Simulation summary

LaYNb2O8 (space group P2) was studied in DFT-PBE, where its volume equals 13.2 Å³ per atom.

Within DFT-PBEsol, Co5Fe2 (space group C2/m) is found to have a volume of 10.7 Å³ per atom.

Within PET-OMat-S (machine-learned potential), ordered CrMo0.5W0.5N2 (space group P2/m) is found to have a volume of 9.3 Å³ per atom.

ordered Hf0.5Zr0.5SiO4 (space group I-4) was studied in MACE-MPA-0+D3(BJ) (machine-learned potential), where its volume equals 9.9 Å³ per atom.

Within rigid-ion Morse (force field), thortveitite-type Sc2Si2O7 is found to have a volume of 11.7 Å³ per atom. In experiments on it, the volume is 11.47 Å³/atom (diffraction).

Within DFT-PBEsol, B2 HgLa is found to have a volume of 27.6 Å³ per atom. When it is measured, the volume is 28.25 Å³/atom (diffraction).

Within CHGNet 0.3.0+D3(BJ) (machine-learned potential), AlGa4InN6 (space group Cm) is found to have a volume of 11.9 Å³ per atom.

rhombohedral Bi (space group R-3m) was studied in DFT-PBE, where its volume equals 36.7 Å³ per atom. In experiments on Bi (R-3m), the volume is 34.99 Å³/atom (4 K, diffraction).

Within MACE-MPA-0 (machine-learned potential), MnCo (space group Pm-3m) is found to have a volume of 11.9 Å³ per atom.

Within DFT-PBEsol, hexagonal Gd2O3 (space group P-3m1) is found to have a volume of 13.9 Å³ per atom. As measured, Gd2O3 (Ia-3) has a volume of 15.70 Å³/atom (diffraction).

Within MACE-MPA-0 (machine-learned potential), Al2Ga3As3Sb2 (space group R3m) is found to have a volume of 26.0 Å³ per atom.

Within TPSS, Sn2Mn6YGe4 (space group P-6m2) is found to have a volume of 15.1 Å³ per atom.

Within DFT-PBE, NbHfO4 (space group Pmmn) is found to have a volume of 11.1 Å³ per atom.

K2La2ZrSn3O12 (space group I4mm) was studied in r²SCAN+D3(BJ)-ATM, where its volume equals 13.5 Å³ per atom.

ordered AlAs0.75P0.25 (space group Pm) was studied in PET-OMAD-S (machine-learned potential), where its volume equals 23.1 Å³ per atom.

Within SevenNet-l3i5 (machine-learned potential), PdAuSn2 (space group P-3m1) is found to have a volume of 22.2 Å³ per atom.

ordered Cd0.75Zn0.25Se (space group Amm2) was studied in Stillinger-Weber (force field), where its volume equals 26.4 Å³ per atom.

anti-CdCl2-type Y2C was studied in PET-OMAD-S (machine-learned potential), where its volume equals 22.2 Å³ per atom. As measured, it has a volume of 22.71 Å³/atom (diffraction).

Within DFT-PBEsol, SiGe5 (space group P2_1) is found to have a volume of 19.9 Å³ per atom.

SnHfCl8 (space group P2) was studied in PBE+D3(BJ), where its volume equals 27.4 Å³ per atom.

Within Buckingham (force field), brookite TiO2 is found to have a volume of 10.6 Å³ per atom. When it is measured, the volume is 10.72 Å³/atom (diffraction).

Al2ZnS4 (space group Fd-3m) was studied in DFT-PBE, where its volume equals 18.3 Å³ per atom. Experiment gives it a volume of 17.88 Å³/atom (diffraction).

β-Si3N4 was studied in PET-OMat-S (machine-learned potential), where its volume equals 10.6 Å³ per atom. When Si3N4 (P63/m) is measured, the volume is 10.39 Å³/atom (150 K, diffraction).

Within DFT-PBEsol, ordered Zr0.2Ti0.8N (space group C2/m) is found to have a volume of 9.8 Å³ per atom.